marcasite-type FeSe<sub>2</sub>, -2% [001] uniaxial strain
functional: PET-OMat-S (machine-learned potential)
directionally averaged lattice thermal conductivity κ<sub>L</sub> at room temperature: 27.45 W/m-K
average lattice thermal conductivity of the isotopically pure crystal at room temperature: 32.96 W/m-K
experiment: unstrained FeSe2 (Pnnm): thermal conductivity 7.96 W/(m K) (polycrystal, 99.7% dense, 300 K, less the electrons' part, laser flash)

ordered In<sub>0.25</sub>Sc<sub>0.25</sub>Al<sub>0.5</sub>N (R-3m)
functional: PBEsol
directionally averaged hole effective mass (harmonic mean): 0.693 m_0
G<sub>VRH</sub>: 148.0 GPa
Young's modulus E in the Hill approximation: 363.7 GPa
elastic constant C<sub>11</sub>: 443.6 GPa
elastic constant C<sub>12</sub>: 129.8 GPa